First-principles data

Measurements on unstrained AgInSe2 (I-42d) find a volume of 27.00 Å³/atom (diffraction).
Q: What does PBEsol give for chalcopyrite silver indium selenide (ε_biax = +1% in the (110) plane)?
A: The atomic volume is 28 Å³/atom.

Q: What does PBEsol give for BaRh2O6 in #162?
A: The atomic volume is 15 Å³/atom.

Q: What does r²SCAN give for AgNi2IO6 in #146 (ε_biax = -2% in the (0001) plane) (remark: not the ground state)?
A: The maximum spin magnetic moment on a single atom is 1.694 μ_B, the ΔE vs. the undeformed cell is 7.961 meV/atom and the mean in-plane stress (negative in compression) is -5.606 GPa.

Task: estimate the MACE-MPA-0 (machine-learned potential) result for NbCrMo2C2N2 in P-3m1.
Answer: c44 128.7 GPa, Poisson's ratio from the Hill-averaged bulk and shear moduli 0.321, polycrystalline longitudinal sound velocity 8.550 km/s, aggregate shear-wave velocity VS 4.391 km/s and ΘD (elastic) 678.6 K